yttrium orthovanadate (YVO4) (No. 141), -1.5% biaxial strain in the (001) plane by PBEsol+U -> volume 13.0 Å³ per atom [experiment: unstrained YVO4 (I41/amd): volume = 13.28 Å³/atom (diffraction)]
CuSi2 (Fm-3m) by MACE-MPA-0 (machine-learned potential) -> volume 14.8 Å³ per atom
WTaSe3S (No. 6), -1.5% biaxial strain in the (001) plane by HSE06+D3(BJ) -> volume 18.5 Å³ per atom
SnHfO4 (No. 119) by r2SCAN -> volume 13.9 Å³ per atom
Mn3FeB2 (No. 42), -1% biaxial strain in the (001) plane by PET-OMat-S (machine-learned potential) -> volume 8.7 Å³ per atom
CuPt3Sr2 (No. 166) by vdW-DF3-opt2 -> volume 19.3 Å³ per atom
Cd3TeS2 (C2) by Stillinger-Weber (force field) (remark: doubtful) -> volume 26.6 Å³ per atom
Cd2BaP2 (I4/mmm) by PBEsol -> volume 23.8 Å³ per atom
BaCa2MgO (P4/mmm) by WC -> volume 26.5 Å³ per atom
BiCa2Cl (No. 166) by PET-MAD-S 1.6 (machine-learned potential) -> volume 31.0 Å³ per atom
AgTi4 (I4/mmm) by PET-OMat-S (machine-learned potential) -> volume 17.3 Å³ per atom
zinc tin antimonide (ZnSnSb2) (No. 122), -3% uniaxial strain along [110] by HISS -> volume 30.6 Å³ per atom